First-principles data

BaRe4B4 [P42/n] by r2SCAN → volume 14 Å³/atom
KNaAl2Sb8 [Pm], (001) surface by r2SCAN+rVV10 → specific surface energy 0.5 J m-2
LiSn₂S₄ [Fd3̄m, No. 227] by r2SCAN+rVV10 → signed spin polarisation of the current (majority +, minority −) 0.00 %, Fermi velocity (RMS average) 4.78 10⁵ m/s, minimum directional plasma frequency 3.23 eV, resistivity × mean free path (ρλ) 23.4 10⁻¹⁶ Ω m², best-axis resistivity scaling figure of merit ρ_0 × λ 23.4 10⁻¹⁶ Ω m², resistivity × electron MFP, worst axis 23.4 10⁻¹⁶ Ω m²
CaZnSi [P6₃/mmc, No. 194] by r2SCAN → volume 21 Å³/atom
Sc₃SeS₂ [Fddd, No. 70] by anisotropic Eliashberg theory in r2SCAN → superconducting transition temperature from anisotropic Eliashberg theory with the r2SCAN functional 3.6 K
cubic LaOF [F4̄3m, No. 216] by r2SCAN → formation energy from the elements -4.1 eV/atom; vs observed: LaOF (R-3m): formation enthalpy -1211 kJ/mol (powder, 298 K, oxide melt drop solution calorimetry)
Bi₂GeTe₄ [R3̄m, No. 166] by HSE06+D3 → magnetization M 0.0 μB/atom
Cs₃Ge [P1, No. 1], wavelength: 555, thickness: 200 by r2SCAN, from the optical spectrum → plasma frequency of the conduction electrons 1.58 eV
V₁₁SiO₂₄ [P1̄, No. 2] by r2SCAN+U → magnetization M 0.3 μB/atom
Li₂MnF₄ [Pmmn, No. 59] by r2SCAN+U → ρ 2.80 g/cm³, formation energy ΔE_cp relative to the most competing phases 103 meV/atom
ordered Sn₀.₇₅Ge₀.₂₅ [Pmn2₁, No. 31], temperature: 300, bands: hse06 by Boltzmann transport at a constant relaxation time (r2SCAN's bands fitted to HSE06's, with spin-orbit coupling) → intrinsic (undoped) thermoelectric power at 300 K -29 μV K⁻¹
MgSn₂Te₃ [P3̄m1, No. 164] by r2SCAN+rVV10 → volume 30 Å³/atom
Pb₁₀Hf₃Sn₇O₃₀ [R3, No. 146] by HSE06 → calculated electronic band gap 3.9 eV
Ga5As5H5IBr4 [Pmn21] by r2SCAN+rVV10 → incompressibility 19 GPa
Sb(BO3)(TeO3) [P21] by r2SCAN+rVV10 → calculated electronic band gap 3.8 eV
VWO₄ [I4₁md, No. 109] by r2SCAN+U → magnetization M 0.5 μB/atom
TlBiTi₂O₆ [R3m, No. 160] by r2SCAN with the gap of HSE06, with independent particles → k (film, λ = 633 nm) 0.00, n_film(633 nm) 2.63
Cr₂AlB₂ [Cmmm, No. 65], (041) surface by r2SCAN → specific surface energy 2.3 J m-2
ilmenite-type NiMnO3 [R-3], temperature: 300 by r2SCAN+U (remark: without scattering by spins) → largest principal value of the r2SCAN+U BTE lattice thermal conductivity tensor at 300 K 25.99 W m-1 K-1, directionally averaged isotopically pure lattice thermal conductivity κ_lat at 300 K from the Boltzmann transport equation with r²SCAN+U 25.49 W m-1 K-1, BTE-calculated LTC along the a axis at 300 K using r2SCAN+U 25.99 W m-1 K-1, lattice thermal conductivity along the b axis at 300 K (BTE, r2SCAN+U) 25.99 W m-1 K-1, lattice thermal conductivity along the c axis at 300 K (BTE, r2SCAN+U) 23.13 W m-1 K-1
LiMg₂InS₄ [P2/m, No. 10] by r2SCAN → ρ 3.43 g/cm³, formation energy ΔE_cp relative to the most competing phases 66 meV/atom, cohesive energy E_c 3.73 eV/atom
Ca₂Cu₃Zn₈Al₆ [R3̄m, No. 166] by r2SCAN → volume 16 Å³/atom
NaY₄BiTe₄ [R3̄m, No. 166] by r2SCAN → ρ 5.94 g/cm³, formation energy ΔE_cp relative to the most competing phases 9 meV/atom, cohesive energy E_c 4.37 eV/atom, D(E_F) 0.35 per eV per atom
NiO2 [Pnnm] by r2SCAN+U → shear modulus μ 92 GPa, modulus of elasticity in tension 235 GPa
RbBa2GeO4F [I4/mcm] by r2SCAN → optical permittivity ε_opt 3.14, wavenumber of the lowest optical phonon at the Γ point 48 cm⁻¹, frequency of the highest optical mode at the Γ point (LO–TO splitting included) 759 cm⁻¹
Li₃(O₂)F [R3̄c, No. 167] by BSE on r2SCAN → O K-edge linear dichroism 17.20 Mb, redshift of the first oxygen K-edge peak from the conduction band onset by the Bethe-Salpeter equation 6.5 eV
Te₂SeO₇ [Pmn2₁, No. 31] by r2SCAN → volume 16 Å³/atom
(SF₃)(BF₄) [P2₁/m, No. 11] by r2SCAN+rVV10 → magnetization M 0.0 μB/atom
Nd₂BiO₂ [I4/mmm, No. 139] by r2SCAN+rVV10 → ρ 7.95 g/cm³, formation energy ΔE_cp relative to the most competing phases -91 meV/atom, D(E_F) 0.14 per eV per atom
Tl₂BiInS₄ [R3̄m, No. 166] by PBEsol, on the structure from r2SCAN, of the electrons alone, at long wavelengths → refractive index n (PBEsol) 3.561, optical birefringence from the PBEsol functional 0.281
LaB₁₂ [Fm3̄m, No. 225], spin-orbit: if heavy by anisotropic Eliashberg theory in r2SCAN → anisotropic Eliashberg T_c (r2SCAN, with any spin-orbit correction) 0.0 K
ZrNb₇ [R3̄m, No. 166] by isotropic Eliashberg theory in r2SCAN → T_c (isotropic Migdal–Eliashberg) 20.2 K
LiAu₂Sn [Fm3̄m, No. 225] by r2SCAN → formation energy from the elements -0.3 eV/atom